Calculated properties

formula, symmetry, case, theory, remark, V/N [Å³/atom], expt.
beta-hafnium molybdate, -, (001) in-plane biaxial strain of +1%, r2SCAN, -, 13.1, -
Ge4SF6, R3, P = 3 GPa, SevenNet-l3i5+D3(BJ) (machine-learned potential), doubtful: it relaxed to a cell whose proportions differ from the given one's by over 8%, 15.7, -
InAl3N4, Pm, (010) in-plane biaxial strain of -2%, PET-OMAD-S (machine-learned potential), -, 11.3, -
SrTiO3, Imma, -, PBEsol, -, 11.8, SrTiO3 (Pm-3m): volume 11.85 Å³/atom (diffraction)
L12 TiPd3, Pm-3m, -, AM05, -, 14.4, volume 13.94 Å³/atom (diffraction)
zinc germanium arsenide, C2, -, r2SCAN, -, 22.5, ZnGeAs2 (I-42d): volume 22.40 Å³/atom (diffraction)
La2W4SiGe3C2, I4mm, -, MS1, -, 16.6, -
1T-hafnium diselenide, -, -, r2SCAN+D3(BJ), -, 25.2, -